First-principles data

rhombohedral lead hafnate in #148, (112̄0) face, d_slab = 11.0 Å by HSE06 -> calculated direct band gap 4.649 eV; vs expt.: bulk PbHfO3 (perovskite, Pbam): band gap = 3.4 eV (optical measurement)
trigonal Zr₂TaSiC₄ in #156 by HSE06 -> density of states within about 0.4 eV of the Fermi energy 0.285 states/eV per atom